Crystal	Symmetry	Case	Method	Atomic volume [Å³ per atom]	lab value
Hf4N	Pm-3m	-	SCAN+rVV10	17.6	-
SnInSb	F-43m	-	PBEsol	31.0	-
CaC2N2Se2	C2/c	uniaxially strained by +3.6% along [010]	r2SCAN+D3(BJ)	18.6	-
ordered PtSe0.5S0.5	Fmmm	uniaxially strained by -2.25% along [100]	r2SCAN	19.9	-
Al2GaZr	I4/mmm	P = 10 GPa	SCAN	16.1	-
AlB2N3	P3m1	P = 5 GPa	PBEsol+D3	7.2	-
AgFr2AsCl6	Fm-3m	biaxially strained by +2.4% in the (001) plane	r2SCAN	29.7	-
Al2ZnW	I-4m2	-	HSE06	14.6	-
SnHfO4	Cmmm	-	LDA	12.0	-
Mo2TaC	P6_3/mmc	-	HSE06	13.9	-
In2Se5	I4/m	-	MACE-MPA-0 (machine-learned potential)	30.6	-
BiSb	R3m	-	optB86b-vdW	33.3	-
ordered W0.5Mo0.5C	Pmm2	-	HSE06	10.2	-
W5Fe	P4/mmm	-	PBEsol	14.9	-
In2PbI6	R3	-	r2SCAN	43.0	-
In2AlN3	P-3m1	-	PET-MAD-S 1.6 (machine-learned potential)	11.1	-
AuMgSr2	R3m	-	PET-OMat-S (machine-learned potential)	37.6	-
Cu2MgSiS4	I-42m	biaxially strained by +0.75% in the (001) plane	mBEEF	18.8	unstrained Cu2MgSiS4 (Pmn21): volume 18.83 Å³/atom (293 K, diffraction)
Zr4TiGa	P4/mmm	-	PET-OMat-S (machine-learned potential)	20.9	-
LiNaTeO4	I-4	uniaxially strained by +0.8% along [110]	r2SCAN	16.1	-
ordered Cs0.25Rb0.5K0.25H	P4/mmm	-	rev-vdW-DF2	25.8	-
InCu2Mg3	P4/mmm	-	HSE06	18.1	-
WTa5Ti2	C2	-	r2SCAN	17.4	-
Mn2Sr2OTe2F2	I4/mmm	uniaxially strained by -1.5% along [110]	r2SCAN+rVV10	19.8	-